First-principles data

SrP₃ (No. 12) | r2SCAN | mean atomic volume: 22.4 A^3/atom
In₂₄Sn₅ (No. 87) | r2SCAN | mean atomic volume: 26.9 A^3/atom
Hf₅TaC₆ (No. 12) | r2SCAN | mean atomic volume: 12.2 A^3/atom
Co8H (P-3m1) | r2SCAN | mean atomic volume: 9.7 A^3/atom
tetragonal platinous oxide | r²SCAN+rVV10 | mean atomic volume: 12.8 A^3/atom; vs experiment: volume 12.34 Å³/atom (diffraction)
Heusler Cu2TiIn (Fm-3m) | r2SCAN | mean atomic volume: 14.9 A^3/atom; vs experiment: volume 15.05 Å³/atom (diffraction)
Rb₆Au₂Se (No. 166) | r²SCAN+rVV10 | mean atomic volume: 47.1 A^3/atom
KNaS (No. 62) | r2SCAN | mean atomic volume: 24.9 A^3/atom
Ca3Ag4Al7 (Immm) | r2SCAN | mean atomic volume: 20.2 A^3/atom
Mn2Fe7 (P-3m1) | r2SCAN | mean atomic volume: 12.5 A^3/atom
HfAs2 (Pnma) | r2SCAN | mean atomic volume: 18.7 A^3/atom
Ti₄SnSb (No. 107) | r2SCAN | mean atomic volume: 19.0 A^3/atom